Q: What does DFT-PBEsol give for monoclinic Ti3Nb2Mo2 in C2/m?
A: The volume is 16.2 Å³ per atom.

Task: estimate the PET-OMat-S (machine-learned potential) result for cubic barium iron tantalate (Ba2FeTaO6) in Fm-3m (P4/mmm ordering, 100% unlike pairs) (remark: not the ground state).
Answer: volume 13.8 Å³ per atom

Task: estimate the DFT-PBEsol result for D019 WCo3 in P6_3/mmc.
Answer: volume 11.1 Å³ per atom
Experiment gives it a volume of 11.69 Å³/atom (diffraction).

Task: estimate the DFT-HSE06 result for cubic Rb2SiH6 in Fm-3m.
Answer: volume 15.0 Å³ per atom

Task: estimate the DFT-PBEsol result for monoclinic CaPb3Ge2O8 in C2 (-1% uniaxial deformation along [010]).
Answer: volume 15.0 Å³ per atom

Task: estimate the DFT-PBEsol result for trigonal cadmium monosulfide (CdS) in P3m1.
Answer: volume 24.7 Å³ per atom
Experimentally, CdS (F-43m) has a volume of 24.81 Å³/atom (diffraction).

Q: What does DFT-PBEsol give for monoclinic Ag3LaGa2O6 in C2/m (-1% uniaxial deformation along [100])?
A: The volume is 13.7 Å³ per atom.

Task: estimate the SG4 result for cubic HfAuZn4 in F-43m.
Answer: volume 15.4 Å³ per atom

Q: What does DFT-r2SCAN give for monoclinic V9Nb2 in C2/m?
A: The volume is 14.2 Å³ per atom.

Task: estimate the MACE-MPA-0 (machine-learned potential) result for tetragonal FeCo2Al4 in I4/mmm.
Answer: volume 13.0 Å³ per atom

Task: estimate the DFT-r2SCAN result for monoclinic KLi2Ag3O6 in C2/m.
Answer: volume 13.3 Å³ per atom

Task: estimate the vdW-DF-cx result for Zr6CuBi2 in P-62m.
Answer: volume 22.0 Å³ per atom

Task: estimate the EAM (force field) result for monoclinic Mo16AgAu in C2/m (+0.8% uniaxial deformation along [100]).
Answer: volume 15.9 Å³ per atom

Q: What does DFT-PBEsol give for rhombohedral Re3MoS4Te4 in R3m?
A: The volume is 21.0 Å³ per atom.

Task: estimate the SevenNet-0 (machine-learned potential) result for ScPtAuCu in Pmmm (+1.5% biaxial strain in the (001) plane).
Answer: volume 16.4 Å³ per atom

Task: estimate the DFT-PBEsol result for tetragonal Ta3Cr5 in P4/mmm.
Answer: volume 13.6 Å³ per atom

Task: estimate the PET-OMat-S (machine-learned potential) result for tetragonal Mg4HfAg5 in P4/mmm.
Answer: volume 18.7 Å³ per atom

Q: What does DFT-HSE06 give for Ti3Sn in Pm-3m (-1.2% biaxial strain in the (110) plane)?
A: The volume is 17.5 Å³ per atom.

Q: What does PET-MAD-S 1.6 (machine-learned potential) give for cubic CaInF6 in Fm-3m?
A: The volume is 20.0 Å³ per atom.

Q: What does rVV10 give for trigonal NbPt3S3Se5 in P3m1?
A: The volume is 21.4 Å³ per atom.

Task: estimate the DFT-PBEsol result for orthorhombic Sc4TeS2 in Cmcm (biaxial ε∥ = +1.5%, (010) plane).
Answer: volume 19.9 Å³ per atom

Q: What does DFT-PBEsol give for orthorhombic Nb4CrB6 in Cmmm?
A: The volume is 10.2 Å³ per atom.

Q: What does DFT-PBEsol give for tetragonal ScZrTaO6 in P4_2nm (under an applied pressure of 5 GPa)?
A: The volume is 11.8 Å³ per atom.

Q: What does rev-vdW-DF2 give for orthorhombic HNiS2 in Pmn2_1?
A: The volume is 14.4 Å³ per atom.